NaCl-type CeN was studied in r2SCAN+rVV10, where its calculated band gap equals 0.00 eV. In experiments on CeN (Fm-3m), the band gap is 0 eV (a metal, no gap).
Within HSE06, Cu2 S4 Sn1 Tl2 (space group No. 72) (structure relaxed at the r²SCAN level) is found to have a calculated band gap of 1.04 eV. Experiment gives it a band gap of 1.4 eV (powder).
As1 Br1 Hg3 S4 (space group No. 186) (structure relaxed at the r²SCAN level) was studied in r2SCAN's gap plus its shift to 300 K, by r2SCAN's harmonic phonons, and in part a learned potential's expansion of a structure that it relaxed and DFT didn't, where its calculated band gap equals 1.47 eV. Measurements on it find an optical gap of 2.43 eV (taken as an indirect gap, at room temperature, from a Tauc plot of absorption, on a single crystal).
I1 Sb1 Te1 (space group No. 12) was studied in HSE06, where its calculated band gap equals 1.33 eV. As measured, I1 Sb1 Te1 (phase not stated) has an optical gap of 1.25 eV (along c, E parallel to c).
Within LAK, Ba2 S4 Zr1 (space group No. 139) (structure from r2SCAN with the rVV10 vdW correction) is found to have a calculated band gap of 1.14 eV.
B3 Ba6 Bi1 S12 (space group No. 14) (structure from r2SCAN with the rVV10 vdW correction) was studied in G₀W₀@r2SCAN, plus r2SCAN's shift by spin-orbit coupling, where its calculated band gap equals 3.67 eV.
Within HSE06, defect chalcopyrite ZnGa2Se4 (structure relaxed at the r²SCAN level) is found to have a calculated band gap of 2.48 eV. In the lab, it shows a band gap of 2.2 eV (defect chalcopyrite, 298 K, approximate).
cubic CrN (structure relaxed at the r²SCAN level) was studied in CAM-B3LYP, where its calculated band gap equals 4.17 eV.
Within HSE06, Cs2AgBiCl6 double perovskite is found to have a calculated band gap of 2.92 eV. When Cs2AgBiCl6 (Fm-3m) is measured, the band gap is 2.77 eV (cubic double perovskite, powder, optical absorption).
Hg3 Te4 Tl2 (space group No. 15) (structure from r2SCAN with the rVV10 vdW correction) was studied in r2SCAN0, where its calculated band gap equals 2.13 eV. When Hg3 Te4 Tl2 (C2/c) is measured, the optical gap is 0.9 eV (at an unstated temperature).
Within HSEsol, spinel NiCr2O4 (space group No. 227) is found to have a calculated band gap of 3.29 eV. Experimentally, NiCr2O4 (Fd-3m) has an optical gap of 1.8 eV (spinel, ceramic, 298 K, UV-Vis absorption).
H1 K1 O1 (space group No. 14) was studied in HSE06+D3, where its calculated band gap equals 5.83 eV.
Within r2SCANh, ZnAl2O4 spinel (space group No. 227) (structure relaxed at the r²SCAN level) is found to have a calculated band gap of 5.73 eV.
Within PBE0, brannerite-type MgV2O6 (remark: it relaxed far from the starting structure) is found to have a calculated band gap of 5.04 eV.
Within G₀W₀@PBE, Tl3AsSe3 (space group R3m) (on the r2SCAN+rVV10 structure) is found to have a calculated band gap of 1.21 eV. Measurements on it find a band gap of 1.3 eV.
Within r2SCAN with spin-orbit coupling, hexagonal CdS (structure from r2SCAN with the rVV10 vdW correction) is found to have a calculated band gap of 1.66 eV. In experiments on it, the band gap is 2.58 eV (at 1.3 K).
K2Mn(SO4)2·2H2O (space group P-1) (on the r2SCAN+U structure) was studied in HSE06, where its calculated band gap equals 5.89 eV.
Within r2SCAN0, Cd1 Cs1 Te3 Tm1 (space group No. 63) (structure from r2SCAN with the rVV10 vdW correction) (remark: 4f levels left out) is found to have a calculated band gap of 3.09 eV. In the lab, Cd1 Cs1 Te3 Tm1 (Cmcm) shows a band gap of 2.01 eV (orthorhombic).
paraelectric SbSI (space group No. 62) (structure from r2SCAN with the rVV10 vdW correction) was studied in DD-RSH-CAM with spin-orbit coupling, where its calculated band gap equals 2.16 eV. In experiments on it, the optical gap is 1.95 eV (paraelectric, 300 K, optical absorption edge).
Within HSE06, Cr1 Cs2 O4 (space group No. 62) is found to have a calculated band gap of 4.79 eV.
Within PBE, LiBa4Ta3O12 (space group P63mc) is found to have a calculated band gap of 3.23 eV.
Within HSE06+D3, Ca1 Ga2 O4 (space group No. 33) is found to have a calculated band gap of 4.96 eV.
Within rev-vdW-DF2, Ce3 Ga3 Ge2 O10 S3 (space group No. 190) is found to have a calculated band gap of 0.00 eV.
siderite (FeCO3) (space group No. 167) was studied in HSEsol, where its calculated band gap equals 3.47 eV.
defect chalcopyrite ZnGa2S4 (space group No. 82) (structure relaxed at the r²SCAN level) was studied in G₀W₀@r2SCAN, where its calculated band gap equals 4.01 eV.
paratellurite (TeO2) (structure relaxed at the r²SCAN level) was studied in HISS, where its calculated band gap equals 4.76 eV. When it is measured, the band gap is 3.69 eV (powder, 295 K, diffuse reflectance).
kesterite-type Cu2ZnGeS4 (structure relaxed at the r²SCAN level) was studied in CAM-B3LYP, where its calculated band gap equals 4.62 eV. In experiments on Cu2ZnGeS4 (I-4), the band gap is 2.25 eV (single crystal, spectroscopic ellipsometry at room temperature).
zircon-type NdVO4 (structure relaxed at the r²SCAN level) was studied in mBJ (remark: 4f levels left out), where its calculated band gap equals 3.83 eV. Measurements on NdVO4 (I41/amd) find a band gap of 3.72 eV (optical absorption).
Cl5 Hg7 In1 S6 (space group No. 2) (structure from r2SCAN with the rVV10 vdW correction) was studied in G₀W₀@PBE, where its calculated band gap equals 2.56 eV. As measured, Cl5 Hg7 In1 S6 (triclinic) has a band gap of 2.54 eV.
Bi2 Cd1 S4 (space group No. 12) (structure from r2SCAN with the rVV10 vdW correction) was studied in QSGW, where its calculated band gap equals 2.23 eV.
Within rev-vdW-DF2, rock-salt GdN is found to have a calculated band gap of 0.00 eV. In experiments on GdN (Fm-3m), the band gap is 0.95 eV (film, 95 nm, optical absorption).
Ba2 O8 V2 Zn1 (space group No. 14) was studied in r2SCAN+D3, where its calculated band gap equals 3.91 eV.